Simulation summary

When Mn₅Fe₂Co₃ in P4/mmm, no. 123 (+2% (100) biaxial strain) is calculated with DFT-PBEsol, the net magnetic moment is 1.79 μB per atom.
We ran DFT (LDA) on Cu₂CrGeSe₄ in I-42m, no. 121 and found that its net magnetic moment is 0.50 μB per atom.
When Nb₄W₂CoNi in R-3m, no. 166 (+2% (0001) biaxial strain) is calculated with DFT (LDA), the net magnetic moment is 0.08 μB per atom.
When SrRuCoO₆ in P-31m, no. 162 is calculated with DFT-PBEsol, the net magnetic moment is 0.20 μB per atom.
When Co₃CuAl₃ in R3m, no. 160 (under uniaxial strain of +3% in the [0001] direction) is calculated with DFT-HSE06, the net magnetic moment is 0.74 μB per atom.
When VMnFeMg in P-43m, no. 215 is calculated with DFT-PBEsol (remark: doubtful), the net magnetic moment is 0.44 μB per atom.
We ran TASK on Mn3Al2B2 in Cmmm (spins alternating (001) planes) and found that its net magnetic moment is 0.00 μB per atom.
We ran DFT-PBEsol on NbCo₂ in P6₃/mmc, no. 194 (under uniaxial strain of -1.5% in the [0001] direction) and found that its net magnetic moment is 0.28 μB per atom.
We ran DFT-PBEsol on CrCo2 in Cm (at 12 GPa) and found that its net magnetic moment is 0.09 μB per atom.
We ran revPBE0 on InCrBF6 in P1 (spins up-up-down) and found that its net magnetic moment is 0.15 μB per atom.
We ran r2SCAN+SOC on FePt in Pm-3m, no. 221 (remark: not the ground state) and found that its net magnetic moment is 1.81 μB per atom. In the lab, FePt (L1_0, P4/mmm) shows a saturation moment per atom of 1.7 μB (approximate value, magnetometry).
We ran mTASK on MgMnSe₂ in P-4m2, no. 115 (+2% biaxial strain parallel to (001), zero out-of-plane strain) and found that its net magnetic moment is 1.25 μB per atom.
We ran WC on Fe₃Ir in P4/mmm, no. 123 (+2.4% (001) biaxial strain) and found that its net magnetic moment is 2.15 μB per atom.
We ran r2SCAN+rVV10 on Mo₂FePt₉ in P4/mmm, no. 123 and found that its net magnetic moment is 0.65 μB per atom.
When MnNi₂Zn in R-3m, no. 166 is calculated with DFT-r2SCAN (remark: not the ground state), the net magnetic moment is 0.00 μB per atom.
When UPTe in P4/nmm, no. 129 is calculated with AM05+U+SOC, the net magnetic moment is 0.49 μB per atom. In the lab, UPTe (I4/mmm) shows a saturation moment per atom of 0.4567 μB (5 K, spontaneous moment from easy-axis magnetisation).
When UAs₂ in P4/nmm, no. 129 is calculated with DFT-r2SCAN, the net magnetic moment is 0.61 μB per atom.
When KLiMnO₂ in C2/m, no. 12 (in the ferromagnetic phase) is calculated with LDA+U, the net magnetic moment is 1.00 μB per atom.
We ran DFT-HSE06 on ZrNbCoSi₂ in I-4m2, no. 119 and found that its net magnetic moment is 0.46 μB per atom.
We ran rVV10 on C₁₄H₂₂CuN₄ in P-1, no. 2 (under 1 GPa pressure) (remark: doubtful: the cell isn't fully relaxed) and found that its net magnetic moment is 0.02 μB per atom.
We ran WC on fcc Fe and found that its net magnetic moment is 2.54 μB per atom. As measured, Fe (fcc, Fm-3m) has a saturation moment per atom of 2.5 μB (film, metastable fcc, epitaxial, high-spin, lattice constant 3.65 A).
When Ni₂SiO₄ in Fd-3m, no. 227 (under uniaxial strain of -0.5% in the [111] direction) is calculated with r2SCANh, the net magnetic moment is 0.57 μB per atom.
When HfMn2Sb2 in I4/mmm is calculated with DFT (LDA), the net magnetic moment is 1.01 μB per atom.
We ran DFT-r2SCAN on Rb₂KCrI₆ in P-3m1, no. 164 and found that its net magnetic moment is 0.30 μB per atom.